Calculated properties

Crystal & Symmetry & measured & Theory & Remark & Result \\
\hline
Mg₂ZrAu₂Ga₂ & C2/m, no. 12 & - & r2SCAN meta-GGA & doubtful: two programs disagree under PBEsol & refractive index at 193 nm 1.041 \\
Al₆AsP₅ & R3, no. 146 & - & r2SCAN meta-GGA & doubtful & refractive index at 193 nm 1.709 \\
Na₃PS₄ & Pmn2₁, no. 31 & - & HSE06 hybrid DFT & doubtful: two programs disagree under PBEsol & refractive index at 193 nm 2.143 \\
CdO & Fm-3m & refractive index 2.49 (at 671 nm, lithium light) & DFT (PBEsol) & doubtful: two programs disagree under PBEsol & refractive index at 193 nm 2.034 \\
Mg₂Si & Fm-3m, no. 225 & refractive index 4 (at 550 nm, approximate value) & HSEsol & doubtful & refractive index at 193 nm 0.659 \\
MgZrRhGa & F-43m & - & DFT (PBEsol) & - & refractive index at 193 nm 1.355; extinction coefficient at 193 nm 2.018 \\